First-principles data

K4AuHCl2 (space group P2/m) by MACE-MPA-0 (machine-learned potential) (remark: without LO-TO splitting) -> maximum zone-center phonon frequency (no LO-TO splitting) 429 cm⁻¹
Hg2Zn2Se3Te (space group R3m) by PBEsol -> E_form -0.35 eV/atom
Ni2CuGa (space group P4/mmm), +4.5% shear strain between [110] and [001] by PET-OMat-S (machine-learned potential) -> E_strain 7.801 meV/atom, τ_shear 4.759 GPa
Pt3Cd (space group Pm-3m) by MS-B86bl -> calculated band gap E_g 0.00 eV
IrAl (space group P3m1) by WC -> E_form -0.38 eV/atom; vs expt.: IrAl (Pm-3m): formation enthalpy = -185.5 kJ/mol (powder, direct synthesis calorimetry)
Ca4Au4AsP3 (space group Fmm2) by AM05 -> cell volume per atom 21.0 Å³/atom
Cd2HgZnSe3S (space group Pmm2), +2.4% biaxial strain in the (001) plane, other dimensions held by PBEsol -> E_strain 10.38 meV/atom, half-trace of the in-plane stress tensor (compression negative) 2.550 GPa
SrAgSn (space group P63/mmc) by PBEsol -> E_form -0.50 eV/atom
HfSn2 (space group Cmcm), -2.25% biaxial strain in the (001) plane by r²SCAN -> density of states within about 0.2 eV of the Fermi energy 0.340 states/eV per atom, E_strain 9.276 meV/atom, half-trace of the in-plane stress tensor (compression negative) -2.942 GPa
HfNbMn2 (space group P4/mmm) by PET-OMat-S (machine-learned potential) -> cell volume per atom 15.1 Å³/atom
ScGaAlN3 (space group P3m1), -0.75% biaxial strain in the (0001) plane by vdW-DF-C09 -> E_strain 1.912 meV/atom, half-trace of the in-plane stress tensor (compression negative) -4.301 GPa
InFeF6 (space group P-1), -0.5% uniaxial strain along [11-20] by PBEsol+DMFT -> largest long-lived d-shell local moment in the paramagnetic state 4.805 Bohr magnetons, largest unscreened (instantaneous) d-shell local moment 4.823 Bohr magnetons
AuBSe2 (space group I-42d) by WC -> CBM effective mass 0.10 m0
LaScP (space group I4/mmm) by PET-OMAD-S (machine-learned potential) -> compression modulus 74 GPa
Ca2LaGaN (space group P4/mmm) by HSE06 -> calculated band gap E_g 0.00 eV
Te2Se (space group P63mc), at 3 GPa by BEEF-vdW -> lowest optical-branch frequency at the BZ center (negative for an imaginary mode) 27.24 cm⁻¹